Q: What does DFT-LDA give for a two-dimensional crystal of HfTe2 [P-3m1] (5 layers)?
A: The work function is 5.04 eV.

Q: What does DFT (PBEsol) give for a neutral O vacancy (next to 2 Ge) in PbGeO3 [C2/m] (30-atom cell)?
A: The mean outward shift of the defect site's first shell of neighbours is 0.137 Å and the largest shift of a host atom is 1.191 Å.

Task: estimate the DFT (r2SCAN) result for NiS [Fm-3m].
Answer: density of states within about 0.2 eV of the Fermi level 0.594 states/eV per atom and mean Fermi velocity 7.404 10⁵ m/s

Q: What does PET-MAD-S 1.6+D3(BJ) (machine-learned potential) give for a two-dimensional crystal of Janus SnSSe [P3m1] (5 layers)?
A: The cleavage energy is 0.31 J/m2.

Task: estimate the SCAN result for O replacing N (site 1 of 8) in Ge2SiN4 [Pm] (1 in 16).
Answer: net spin moment of the cell 1 μB and largest spin moment on one atom 0.301 μB

Q: What does DFT-LDA give for the (0001) surface of ilmenite NiTiO3 [R-3] (18.1 Å film)?
A: The largest spin moment on one atom is 1.422 μB.

Q: What does GLLB-SC give for HfSn2GeSi2N8 [Pm] (remark: doubtful)?
A: The hole mass (harmonic mean over directions) is 1.457 m_e.

Q: What does HSE06@PBE give for CdPSe3 [R-3]?
A: The calculated band gap is 2.05 eV.
As measured, CdPSe3 (R-3) has a band gap of 2.29 eV.